With revPBE+D3(BJ), we obtain for ordered CdSe₀.₇₅Te₀.₂₅ (space group P3m1, no. 156) a computed largest energy gap near the Fermi level of 0.273 eV and a computed energy gap between occupied and unoccupied states of 0.273 eV.
With HSE, we obtain for MnS (space group I4̄m2, no. 119) a computed largest energy gap near the Fermi level of 3.419 eV, a computed energy gap between occupied and unoccupied states of 3.419 eV and a maximum local spin moment of 4.250 μB. As measured, MnS (α, Fm-3m) has an ordered moment of 5 μB (for Mn, low temperature, neutron diffraction).
Calculations on SnSi3C4 (space group R3m) with mBJ yield a computed largest energy gap near the Fermi level of 1.242 eV and a computed energy gap between occupied and unoccupied states of 1.242 eV.
With GGA-PBE, we obtain for a substitutional bromine impurity at the selenium site (next to 3 Be and 1 Zn) in BeZnSe₂ (space group P3m1, no. 156) (1 in 18) a computed largest energy gap near the Fermi level of 1.999 eV and a computed energy gap between occupied and unoccupied states of 0.000 eV.
With HSE06@PBE, we obtain for a substitutional selenium impurity at the chlorine site in a sheet of AlCl₃ (under +1% of biaxial strain in its plane, 4.17% Se) a computed largest energy gap near the Fermi level of 3.674 eV, a computed energy gap between occupied and unoccupied states of 2.345 eV, a cell spin magnetic moment of 1 μB and a maximum local spin moment of 0.378 μB.
With r²SCAN, we obtain for a substitutional zinc impurity at the gallium site in ordered Al₁.₅Ga₀.₅O₃ (space group Cm, no. 8) (1 in 4) a computed largest energy gap near the Fermi level of 4.381 eV and a computed energy gap between occupied and unoccupied states of 0.000 eV. Measurements on Al1.5Ga0.5O3 (alloy, R-3c) find a band gap of 7.88 eV (film, XPS energy-loss onset).
Calculations on a substitutional phosphorus impurity at the arsenic site in SrIn₂As₂ (space group P6₃/mmc, no. 194) (1 in 12) with PBE0@PBE (remark: doubtful: the k-points may have missed a band edge, or a crossing of bands) yield a computed largest energy gap near the Fermi level of 0.324 eV and a computed energy gap between occupied and unoccupied states of 0.324 eV.
With r²SCAN+D4, we obtain for neutral interstitial hydrogen in ordered In₀.₅Ga₀.₂₅Al₀.₂₅N (space group Pm, no. 6) (32-atom cell) a computed largest energy gap near the Fermi level of 1.117 eV and a computed energy gap between occupied and unoccupied states of 0.000 eV.
Calculations on a neutral cadmium vacancy in ordered Mg₀.₅Cd₀.₂₅Zn₀.₂₅O (space group P3m1, no. 156) (32-atom cell) with HSE yield a computed largest energy gap near the Fermi level of 1.551 eV, a computed energy gap between occupied and unoccupied states of 0.566 eV, a cell spin magnetic moment of 2 μB and a maximum local spin moment of 0.523 μB.
With HSE06+D3(BJ), we obtain for a substitutional sulfur impurity at the bromine site in AuBr (space group Fddd, no. 70) (under +2% of biaxial strain in the (110) plane, 25% S) a computed largest energy gap near the Fermi level of 1.503 eV, a computed energy gap between occupied and unoccupied states of 1.067 eV, a cell spin magnetic moment of 1 μB and a maximum local spin moment of 0.463 μB.
With HSE, we obtain for neutral interstitial hydrogen in Ca₂Ti₂MnO₈ (space group C2/m, no. 12) (26-atom cell) (remark: doubtful) a computed largest energy gap near the Fermi level of 1.669 eV.
With HSE, we obtain for N substituting for O (site 4 of 4) in MgCuO2 (space group P21/m) (6.25% N) (remark: doubtful: a missing or small moment may come from starting with too little spin, or none) a computed largest energy gap near the Fermi level of 1.406 eV, a computed energy gap between occupied and unoccupied states of 1.406 eV, a cell spin magnetic moment of 1 μB and a maximum local spin moment of 0.824 μB.
Calculations on a neutral lithium vacancy in Li₆MgF₈ (space group Fm3̄m, no. 225) (30-atom cell) with revPBE yield a computed largest energy gap near the Fermi level of 8.719 eV and a computed energy gap between occupied and unoccupied states of 0.000 eV.
Calculations on ordered Ga₀.₂₅Al₀.₇₅P₀.₅As₀.₅ (space group P1, no. 1) with PBEsol0 yield a computed largest energy gap near the Fermi level of 2.699 eV and a computed energy gap between occupied and unoccupied states of 2.699 eV.
With WC, we obtain for ordered Cd₀.₅Zn₀.₅S₀.₅Se₀.₅ (space group Pmm2, no. 25) (under +2% of biaxial strain in the (010) plane ({100} on the underlying tetragonal axes)) a computed largest energy gap near the Fermi level of 0.689 eV and a computed energy gap between occupied and unoccupied states of 0.689 eV. Experiment gives Cd0.5Zn0.5S0.5Se0.5 (wurtzite, P63mc) a band gap of 2.45 eV (film, 300 K, optical transmission).
Calculations on a neutral selenium vacancy (site 6 of 7) in SnGa₄Se₇ (space group Pc, no. 7) (24-atom cell) with HSE06@PBE yield a computed largest energy gap near the Fermi level of 0.839 eV and a computed energy gap between occupied and unoccupied states of 0.839 eV. Measurements on undoped SnGa4Se7 (monoclinic, Pc) find a band gap of 2.55 eV (single crystal).
With PBE+D3(BJ), we obtain for a neutral molybdenum vacancy (site 3 of 3) in ordered W₀.₂₅Mo₀.₇₅SSe (space group Pm, no. 6) (24-atom cell) a computed largest energy gap near the Fermi level of 0.211 eV and a computed energy gap between occupied and unoccupied states of 0.000 eV.
With DFT-LDA, we obtain for a 2D form of WS₂ a computed largest energy gap near the Fermi level of 1.979 eV and a computed energy gap between occupied and unoccupied states of 1.979 eV.
With GGA-PBE, we obtain for a neutral Ga-on-Al antisite in Na2GaAlO4 (space group C2/m) (32-atom cell) a computed largest energy gap near the Fermi level of 3.858 eV and a computed energy gap between occupied and unoccupied states of 3.858 eV.
Calculations on Sc₅InN₆ (space group P2/m, no. 10) with r²SCAN yield a computed largest energy gap near the Fermi level of 0.912 eV and a computed energy gap between occupied and unoccupied states of 0.912 eV.
Calculations on PbMg₃Se₂Te₂ (space group R3m, no. 160) with rSCAN yield a computed largest energy gap near the Fermi level of 1.008 eV and a computed energy gap between occupied and unoccupied states of 1.008 eV.
Calculations on a substitutional phosphorus impurity at the selenium site in Mg₃S₂Se (space group P3̄m1, no. 164) (1 in 4) with HSE yield a computed largest energy gap near the Fermi level of 2.135 eV and a computed energy gap between occupied and unoccupied states of 0.000 eV.
With DFT-LDA, we obtain for neutral interstitial lithium in ordered AlP₀.₅As₀.₅ (space group P4̄m2, no. 115) (64-atom cell) a computed largest energy gap near the Fermi level of 1.123 eV and a computed energy gap between occupied and unoccupied states of 0.000 eV.
Calculations on a substitutional niobium impurity at the tungsten site (site 1 of 3) in ordered WSe₁.₅S₀.₅ (space group Cm, no. 8) (25% Nb) with DFT-LDA yield a computed largest energy gap near the Fermi level of 0.738 eV and a computed energy gap between occupied and unoccupied states of 0.000 eV.
Calculations on a substitutional tellurium impurity at the selenium site in ordered MoS₁.₅Se₀.₅ (space group P2₁/m, no. 11) (1 in 4) with HSE06@PBE yield a computed largest energy gap near the Fermi level of 1.215 eV and a computed energy gap between occupied and unoccupied states of 1.215 eV. In experiments on MoS1.5Se0.5 (alloy, P63/mmc), the optical gap is 1.79 eV (1 layer, photoluminescence).
Calculations on a neutral Ge-on-Si antisite (site 1 of 7) in GeSi7 (space group Pm) (32-atom cell) with PBE0@PBE yield a computed largest energy gap near the Fermi level of 1.421 eV and a computed energy gap between occupied and unoccupied states of 1.421 eV.
With GGA-PBE, we obtain for neutral interstitial fluorine in InYAl₂N₄ (space group P3m1, no. 156) (32-atom cell) a computed largest energy gap near the Fermi level of 1.589 eV and a computed energy gap between occupied and unoccupied states of 0.000 eV.
With PBEsol+D3(BJ), we obtain for BaCaF4 (space group R-3m) a computed largest energy gap near the Fermi level of 6.195 eV and a computed energy gap between occupied and unoccupied states of 6.195 eV.
With DFT-LDA, we obtain for MgZn₂O₃ (space group P3m1, no. 156) a computed largest energy gap near the Fermi level of 1.300 eV and a computed energy gap between occupied and unoccupied states of 1.300 eV. Experimentally, MgZn2O3 (alloy, P63mc) has a band gap of 3.99 eV (film, optical transmission).
Calculations on a substitutional arsenic impurity at the selenium site in clausthalite (PbSe) (1 in 16) with r²SCAN+rVV10 yield a computed largest energy gap near the Fermi level of 0.316 eV and a computed energy gap between occupied and unoccupied states of 0.000 eV. As measured, undoped PbSe (halite, Fm-3m) has a band gap of 0.27 eV.
With B3LYP, we obtain for pyrochlore La₂Ti₂O₇ a computed largest energy gap near the Fermi level of 4.682 eV and a computed energy gap between occupied and unoccupied states of 4.682 eV. When La2Ti2O7 (P21) is measured, the optical gap is 4.0 eV.
Calculations on a neutral Ba vacancy in BaSrHfTiO6 (space group F-43m) (40-atom cell) with GGA-PBE (remark: doubtful: the moment doesn't fit the electron count, so bands are partly filled on this k-mesh) yield a computed largest energy gap near the Fermi level of 2.627 eV and a computed energy gap between occupied and unoccupied states of 0.000 eV.